Simulation summary

| Crystal | Symmetry | System | Functional | Remark | Result | lab value |
|---|---|---|---|---|---|---|
| MgAgZn2 intermetallic | I4/mmm | Ga atom occupying a Zn lattice site (GaZn), 1 in every 16 substituted | DFT (r2SCAN) | doubtful: the k-mesh, or the interpolation on it, may be too coarse | lattice constant a 4.050 Å; lattice constant c 7.855 Å | - |
| GaIn6P3As4 | R3m | Ge atom occupying an In lattice site (GeIn) (site 3 of 6), doped with 5.56% germanium | DFT (r2SCAN) | - | lattice constant a 4.215 Å; lattice constant c 72.07 Å; mean distance from the doped site to its 4 nearest neighbours 2.444 Å; change in volume per atom -0.438 % | - |
| MgY3Pd4 intermetallic | P4/mmm | - | DFT (r2SCAN) | - | lattice constant a 4.866 Å; lattice constant c 6.826 Å | - |
| Ga4InP2As3 | I-4m2 | Al atom occupying a Ga lattice site (AlGa) (next to 4 As), 1 in every 20 substituted | DFT (r2SCAN) | - | lattice constant a 4.004 Å; lattice constant c 28.45 Å; mean distance from the doped site to its 4 nearest neighbours 2.453 Å; change in volume per atom 0.035 % | - |
| rubidium sodium magnesium phosphide (RbNaMg2P2) | P4mm | Cs atom occupying a Rb lattice site (CsRb), 1 in every 8 substituted | DFT (r2SCAN) | - | lattice constant a 4.373 Å; lattice constant c 8.003 Å; mean distance from the doped site to its 13 nearest neighbours 3.772 Å; change in volume per atom 1.242 % | - |
| Zr5MoRh4 intermetallic | P4/mmm | - | DFT (r2SCAN) | - | lattice constant a 3.331 Å; lattice constant c 16.07 Å; density 8.977 g/cm³; mean distance to the nearest neighbour 2.829 Å; shortest distance between two atoms 2.805 Å | - |
| lutetium thallium sulfide (LuTlS2) | R-3m | - | hybrid DFT (HSE06) | - | lattice constant a 3.955 Å; lattice constant c 22.59 Å; density 7.216 g/cm³; mean distance to the nearest neighbour 2.845 Å; shortest distance between two atoms 2.712 Å | a = 3.98, c = 22.59 Å (alpha-NaFeO2 type) |
| barium iridium germanide (BaIrGe) | P4/nmm | - | DFT (r2SCAN) | - | lattice constant a 4.201 Å; lattice constant c 10.03 Å; density 7.544 g/cm³; mean distance to the nearest neighbour 2.765 Å; shortest distance between two atoms 2.468 Å | - |
| Sr2OTe | Cmcm | Br atom occupying a Te lattice site (BrTe), 1 in every 8 substituted | DFT (r2SCAN) | - | lattice constant a 4.228 Å; lattice constant b 14.83 Å; lattice constant c 7.288 Å; mean distance from the doped site to its 17 nearest neighbours 3.851 Å; change in volume per atom 0.170 % | - |
| Bi3SbS6 | - | (110) film, about 8 Å thick (on the ordered crystal's own axes) | DFT (PBEsol) | - | lattice constant a 6.892 Å; lattice constant b 8.703 Å; mean distance to the nearest neighbour 2.580 Å; height between the outermost atoms 6.706 Å | - |
| Ag4Si | Cc | Al substituting for Si, 1 in 6 | DFT (PBEsol) | - | lattice constant a 7.655 Å; lattice constant b 7.654 Å; lattice constant c 5.717 Å; mean distance from the doped site to its 8 nearest neighbours 2.554 Å; change in volume per atom 0.088 % | - |
| Ba2SrCa | P4mm | Mg substituting for Ba (next to 8 Ba, 4 Ca and 2 Sr), 1 in 16 | DFT (r2SCAN) | - | lattice constant a 4.909 Å; lattice constant c 9.226 Å; mean distance from the doped site to its 14 nearest neighbours 4.341 Å; change in volume per atom -2.866 % | - |
| dicobalt nitride | Pnnm | - | DFT (PBEsol) | - | lattice constant a 4.222 Å; lattice constant b 4.485 Å; lattice constant c 2.792 Å; density 8.284 g/cm³; mean distance to the nearest neighbour 1.848 Å; shortest distance between two atoms 1.848 Å | a = 4.606 Å (X-ray powder photographs, on the paper's own axes), density 7.66 g/cm³ (X-ray density) |
| hafnium molybdenum silicide (HfMoSi4) | P4/mmm | - | DFT (r2SCAN) | - | lattice constant a 3.221 Å; lattice constant c 8.436 Å; density 7.339 g/cm³; mean distance to the nearest neighbour 2.628 Å; shortest distance between two atoms 2.584 Å | - |
| molybdenum rhodium phosphide (MoRhP) | Pnma | - | DFT (r2SCAN) | - | lattice constant a 5.948 Å; lattice constant b 3.918 Å; lattice constant c 6.978 Å; density 9.388 g/cm³; mean distance to the nearest neighbour 2.296 Å; shortest distance between two atoms 2.280 Å | - |
| cesium lead telluride (Cs2PbTe2) | C2/c | I atom occupying a Te lattice site (ITe), 1 in every 12 substituted | DFT (r2SCAN) | - | lattice constant a 11.50 Å; lattice constant b 15.60 Å; lattice constant c 7.722 Å; mean distance from the doped site to its 2 nearest neighbours 3.753 Å; change in volume per atom 0.797 % | - |
| Ge13Si | R3 | - | DFT (r2SCAN) | - | lattice constant a 10.58 Å; lattice constant c 9.796 Å | - |
| ordered Sn0.5Ge0.125Si0.375 | R3m | - | DFT (PBEsol) | - | lattice constant a 4.217 Å; lattice constant c 42.30 Å | - |
| WRu4Al3 intermetallic | I4/mmm | Ga atom occupying an Al lattice site (GaAl) (site 1 of 2), 1 in every 12 substituted | DFT (r2SCAN) | - | lattice constant a 4.261 Å; lattice constant c 12.05 Å; mean distance from the doped site to its 8 nearest neighbours 2.618 Å; change in volume per atom 0.072 % | - |
| cadmium zinc oxide (Cd5ZnO6) | C2/m | Bi atom occupying a Cd lattice site (BiCd) (site 2 of 3), doped with 5% bismuth | DFT (r2SCAN) | - | lattice constant a 5.720 Å; lattice constant b 9.916 Å; lattice constant c 5.703 Å; mean distance from the doped site to its 6 nearest neighbours 2.392 Å; change in volume per atom 1.815 % | - |
| titanium niobium nickel silicide (TiNbNi2Si4) | P4mm | - | DFT (r2SCAN) | - | lattice constant a 3.562 Å; lattice constant c 8.509 Å; density 5.700 g/cm³; mean distance to the nearest neighbour 2.439 Å; mean distance from Ti to its 12 nearest neighbours 2.708 Å | - |
| MnFeRh4Al2 | P4/mmm | Ag substituting for Rh, 1 in 16 | DFT (r2SCAN) | - | lattice constant a 4.250 Å; lattice constant c 6.009 Å; mean distance from the doped site to its 8 nearest neighbours 2.653 Å; change in volume per atom 1.003 % | - |
| Ag2Cu intermetallic | P-3m1 | - | DFT (r2SCAN) | - | lattice constant a 2.831 Å; lattice constant c 20.07 Å | - |
| RhCo7 intermetallic | P-6m2 | Ni atom occupying a Co lattice site (NiCo) (site 2 of 3), 1 in every 21 substituted | DFT (PBEsol) | - | lattice constant a 5.003 Å; lattice constant c 4.017 Å; mean distance from the doped site to its 12 nearest neighbours 2.490 Å; change in volume per atom -0.004 % | - |
| Sr2Rh4AgSb3 | P-4m2 | Pd substituting for Rh (site 1 of 3), 1 in 16 | DFT (r2SCAN) | - | lattice constant a 4.489 Å; lattice constant c 10.76 Å; mean distance from the doped site to its 4 nearest neighbours 2.674 Å; change in volume per atom 0.661 % | - |
| alpha-Pd3Nb | - | Zn atom occupying a Pd lattice site (ZnPd) (site 2 of 2), 1 in every 27 substituted | DFT (r2SCAN) | - | lattice constant a 3.883 Å; lattice constant c 8.095 Å; mean distance from the doped site to its 12 nearest neighbours 2.773 Å; change in volume per atom -0.080 % | - |
| Cs2KRhF6 | Fm-3m | Rb substituting for K, 1 in 4 | DFT (r2SCAN) | - | lattice constant a 9.113 Å; mean distance from the doped site to its 6 nearest neighbours 2.583 Å; change in volume per atom 1.711 % | - |
| niobium digermanide | P3_212 | Mg atom occupying a Ge lattice site (MgGe), 1 in every 18 substituted | DFT (r2SCAN) | - | lattice constant a 4.984 Å; lattice constant c 6.816 Å; mean distance from the doped site to its 10 nearest neighbours 2.830 Å; change in volume per atom 0.766 % | - |
| ordered ZnS0.4Te0.6 | I-4m2 | - | DFT (r2SCAN) | - | lattice constant a 4.142 Å; lattice constant c 28.78 Å | - |
| RhPt3Cu12 intermetallic | P4/mmm | Ni atom occupying a Cu lattice site (NiCu) (site 3 of 5), doped with 8.33% nickel | DFT (r2SCAN) | - | lattice constant a 3.670 Å; lattice constant c 14.66 Å; mean distance from the doped site to its 12 nearest neighbours 2.587 Å; change in volume per atom -0.508 % | - |
| scandium gallium aluminum nitride (Sc2GaAlN4) | C2/m | - | DFT (r2SCAN) | - | lattice constant a 10.02 Å; lattice constant b 3.075 Å; lattice constant c 5.326 Å | - |
| barium silver gallium germanide (Ba2AgGa4Ge3) | P-4m2 | - | DFT (r2SCAN) | - | lattice constant a 4.695 Å; lattice constant c 10.41 Å | - |